Calculated properties

Within PBEsol, the (010) face of orthorhombic MoNb5 [Cmmm] (d_slab = 6.8 Å) is found to have a calculated band gap Eg of 0.0 eV. The (100) face of tetragonal AuPtW [P4/nmm] (d_slab = 9.7 Å) was studied in HSE06, where its calculated band gap Eg equals 0.0 eV. Within HSE06, SrZrO3 [Pnma] is found to have a calculated band gap Eg of 5.3 eV. As measured, FeAl (Pm-3m) has a band gap of 0 eV (metallic, no gap). FeAl [Imma] was studied in rMS-RPBEl, where its calculated band gap Eg equals 0.0 eV. Within HSE03, orthorhombic Ni7V [Amm2] is found to have a calculated band gap Eg of 0.0 eV. rhombohedral Al2Co3Mo3 [R32] was studied in HSE12s, where its calculated band gap Eg equals 0.0 eV. Within HSE06, the (110) face of cubic CuMgP [F-43m] (d_slab = 6.1 Å) is found to have a calculated band gap Eg of 0.9 eV. tetragonal SnGa8 [I4/mmm] was studied in HSE06, where its calculated band gap Eg equals 0.0 eV. Within HISS, Co4RhNiAl6 [Imm2] is found to have a calculated band gap Eg of 0.0 eV. monoclinic Ni5FeMn4 [P2/m] was studied in PBEsol+DMFT, where its calculated band gap Eg equals 0.0 eV. monoclinic Pt2IrB2 [C2/m] was studied in HSE06, where its calculated band gap Eg equals 0.0 eV. Within HSE06, the (010) face of orthorhombic Cu2Sr3O5 [Immm] (d_slab = 3.9 Å) is found to have a calculated band gap Eg of 0.4 eV. The (001) surface of AlSiP3 [Pnma] (6.1 Å film) was studied in revTPSS, where its calculated band gap Eg equals 1.3 eV. orthorhombic silicon(II) sulfide [Cmc21] was studied in HISS, where its calculated band gap Eg equals 1.1 eV. Within HSE12, the (11-20) surface of LiReO3 [R3c] (5.1 Å film) (remark: doubtful) is found to have a calculated band gap Eg of 0.3 eV. The (10-10) surface of ZrAuIn [P-62m] (18.7 Å film) was studied in HISS, where its calculated band gap Eg equals 0.0 eV. Within HSE06, rhombohedral CuGePSe [R3m] is found to have a calculated band gap Eg of 0.0 eV. A (001)-cut slab of Sc5Si2Te2 (ca. 11 Å thick, in the ordered crystal's own setting, outermost Sc sites occupied by Y) was studied in HSE06, where its calculated band gap Eg equals 0.0 eV. Within r2SCAN, the (100) face of orthorhombic Ga2PdLaSi [Imm2] (d_slab = 4.2 Å) is found to have a calculated band gap Eg of 0.0 eV. Within HISS, a (10-10)-cut slab of Al3PdY3Si2 (approximately 12 Å thick, indexed in the unit cell of the ordered structure) is found to have a calculated band gap Eg of 0.0 eV. monoclinic SnAg2MgTeSe3 [Cm] was studied in LMBJ, where its calculated band gap Eg equals 0.8 eV. The (10-11) face of hexagonal Yb5Si3 [P63/mcm] (d_slab = 11.9 Å) was studied in MS-PBEl (remark: 4f levels left out), where its calculated band gap Eg equals 0.0 eV. Within HSE06, α-TeVO4 [P21/c] is found to have a calculated band gap Eg of 2.7 eV. Within HSE03, the (001) face of orthorhombic Zn5CuHf6 [Immm] (d_slab = 13.8 Å) is found to have a calculated band gap Eg of 0.0 eV.